Simulation summary

monoclinic AsSSe (space group C2/m, monoclinic) / r2SCAN / formation energy 0.0 eV per atom
orthorhombic Ca₂Ga₄La(001) slab (space group Immm, orthorhombic) / RPBE (remark: on (001), N next to Ca, H to Ga) / energy of NH3's fragments side by side in RPBE -0.57 eV
monoclinic As₁₆P₁₆Si₁₆SnZn₁₅ (space group C2, monoclinic) / r2SCANh / volume 20 Å³ per atom
rhombohedral Fe₉Hf₂Zr(01-18) slab (space group R-3m, rhombohedral) / r2SCAN / surface energy 2.4 J/m²
tetragonal CaCo₂O₄(211) slab (space group I4₁/a, tetragonal) / r2SCAN+U / adsorption energy of H on an anion -2.15 eV
tetragonal Cr₃GaN (space group P-4m2, tetragonal) / r2SCAN / density 6.35 g/cm³ / energy above competing phases 45 meV/atom / cohesive energy 3.97 eV/atom / states at Fermi level 0.48 per eV per atom
triclinic Cu₂SeSnTe₃Zn(1-10) slab (space group P1, triclinic) / r2SCAN+rVV10 / surface energy 0.5 J/m²
rhombohedral LuO₂Rb (space group R-3m, rhombohedral) / HSE06 / volume 16 Å³ per atom [expt.: volume = 15.98 Å³/atom (diffraction)]
tetragonal Mo₂Ta(101) slab (space group I4/mmm, tetragonal) / r2SCAN / work function 3.8 eV
monoclinic Co₃Fe₈O₁₆Zn(010) slab (space group Cm, monoclinic), on: cation / r2SCAN+U (remark: with the H2O split) / adsorption energy of H2O on a metal or metalloid ion -2.12 eV / adsorption energy of H2O on a metal or metalloid ion less that of NH3 -0.42 eV
triclinic Hf₃O₁₂Sc₄ (space group P-1, triclinic) / HSE06 / computed least direct gap 6.09 eV / computed band gap with spin-orbit coupling 6.01 eV
orthorhombic AuRbS₂Zn (space group Cmme, orthorhombic) / r2SCAN+rVV10 / net magnetic moment 0.0 μB per atom
CuAlTeSe (space group Cc) / the study of doping limits (r2SCAN, against HSE06's band edges) / n-type doping limit below the conduction-band bottom 1.19 eV / p-type doping limit above the valence-band top -0.12 eV / lower doping limit -0.12 eV
monoclinic O₃Rb₂Zn₂ (space group C2/m, monoclinic) / the study of doping limits (r2SCAN, against HSE06's band edges) / n-type doping limit below the conduction-band bottom -0.33 eV
AgSbS (space group Pnma) / HSE06 / complexity factor of the holes in HSE06 1.0 / hole mass in HSE06, in the lightest direction 0.23 mₑ / hole mass in HSE06, in the heaviest direction 0.75 mₑ / least vertical distance from the holes' band to the next, near its edge, in HSE06 0.09 eV / assured complexity factor of the holes in HSE06 1.0 / assured density-of-states mass of the holes in HSE06 0.41 mₑ
tetragonal CuLiNi₂Ru₂Si₂(112) slab (space group P-4m2, tetragonal) / r2SCAN (remark: on (112), O next to Li and Ni, H to Ru) / barrier to splitting adsorbed H2O in r2SCAN 0.42 eV / transition-state energy for splitting H2O in r2SCAN -0.36 eV